Calculated properties

Li$_3$Hf$_9$N$_{11}$ (space group P-3m1) | r2SCAN | enthalpy of formation: -1.65 eV per atom
Ba2PbTiO6 (space group Fm-3m) | r2SCAN | enthalpy of formation: -2.66 eV per atom
NbMn (space group Pm-3m) | r2SCAN | enthalpy of formation: 0.03 eV per atom
YNiSi (space group I4$_1$md) | r2SCAN | enthalpy of formation: -0.84 eV per atom
Tl$_2$CuVSe$_4$ (space group Fddd) | r2SCAN+rVV10 | enthalpy of formation: -0.60 eV per atom
Nb$_2$CSe$_2$ (space group R-3m) | r2SCAN+rVV10 | enthalpy of formation: -0.89 eV per atom
Li3AlN2 (space group Ia-3) | r2SCAN+rVV10 | enthalpy of formation: -1.02 eV per atom [expt.: formation enthalpy -568 kJ/mol (298 K, calorimetry)]
Ba2TiSnO6 (space group Fm-3m) | HSE06 | enthalpy of formation: -2.74 eV per atom
LiMgFeCr$_2$NbO$_8$ (space group C2/m) | r2SCAN | enthalpy of formation: -2.44 eV per atom
Ba$_3$AgPb$_3$ (space group C2/m) | r2SCAN | enthalpy of formation: -0.66 eV per atom
Ca$_2$WTeO$_8$ (space group Pnc2) | r2SCAN | enthalpy of formation: -2.41 eV per atom
Ru$_3$B (space group P-3m1) | r2SCAN | enthalpy of formation: -0.11 eV per atom